DFT results

In3N2P (P3m1) by SevenNet-0 (machine-learned potential) -> atomic volume 19 Å^3/atom
nisbite (NiSb2) by TM -> atomic volume 20 Å^3/atom; vs observed: volume 20.95 Å³/atom (diffraction)
IrRh2Si2 (C2/m) by r2SCAN -> atomic volume 14 Å^3/atom
Sc5Al2N7 (R-3m, #166), biaxially strained by +1% in the (0001) plane by PET-OMAD-S (machine-learned potential) -> atomic volume 10 Å^3/atom
Ge6SiC (R3m, #160), -0.5% [0001] uniaxial strain by HISS -> atomic volume 19 Å^3/atom
CsK2Br3 (Immm, #71), under an applied pressure of 2 GPa by r2SCAN -> atomic volume 36 Å^3/atom
CaGa2SiP3N (Cm, #8) by r2SCAN -> atomic volume 18 Å^3/atom
ordered W0.25Mo0.75Se2 (P-6m2, #187), +0.75% [11-20] uniaxial strain by r2SCAN+rVV10 -> atomic volume 21 Å^3/atom